| compound | symmetry | system | functional | remark | top zone-centre optical mode [1/cm] | experiment |
|---|---|---|---|---|---|---|
| Ca2MnO3 | Immm, no. 71 | - | PET-OMat-S (machine-learned potential) | without LO-TO splitting | 684 | - |
| Re2FeSn3 | Cmmm, no. 65 | - | PBEsol | without LO-TO splitting | 235 | - |
| NaAlAsH | P63mc | at 9 GPa | HSE06 | without LO-TO splitting | 1807 | - |
| In3GaSbAs3 | Amm2 | - | SevenNet-0 (machine-learned potential) | without LO-TO splitting | 192 | - |
| TaCuSn | P63/mmc | - | PET-OMAD-S (machine-learned potential) | without LO-TO splitting | 210 | - |
| InGaS2Se | Cm | +2.25% biaxial strain in the (001) plane | HSE06 | without LO-TO splitting | 326 | - |
| Ga2Al2B3P7 | Imm2 | - | r2SCAN | without LO-TO splitting | 680 | - |
| LiLuPtSn | F-43m, no. 216 | - | PBEsol | without LO-TO splitting | 346 | - |
| BaAg2Se2 | I41/amd | - | PET-OMat-S (machine-learned potential) | without LO-TO splitting | 234 | - |
| SnS2 | Pbca | on the lattice of ZrS2 | r2SCAN | without LO-TO splitting | 369 | unstrained SnS2 (P-3m1): highest zone-centre phonon 339 cm⁻¹ (single crystal, room-temperature far-infrared reflectivity) |
| SrSi2-type barium disilicide | - | biaxial ε∥ = +1%, (111) plane | SG4 | without LO-TO splitting | 373 | BaSi2 (orthorhombic, Pnma): highest zone-centre phonon 486 cm⁻¹ (film, Raman microscopy) |
| Ta2GaC | R3m, no. 160 | - | PBEsol | without LO-TO splitting | 679 | - |
| Cd2Hg3S3Se2 | Imm2 | +1.2% biaxial strain in the (001) plane | Stillinger-Weber (force field) | without LO-TO splitting | 353 | - |
| A15 Cr3Pt | - | at a pressure of 4.5 GPa | PBEsol | without LO-TO splitting | 264 | - |
| Ni2CuGa3 | P-3m1, no. 164 | in the unit cell of Ni2CuAl3 | r2SCAN | without LO-TO splitting | 231 | - |
| beta-gallium oxide | - | biaxial ε∥ = +1.5%, (010) plane | PBEsol | without LO-TO splitting | 710 | Ga2O3 (C2/m): highest zone-centre phonon 767 cm⁻¹ (at room temperature, by Raman scattering, on a single crystal) |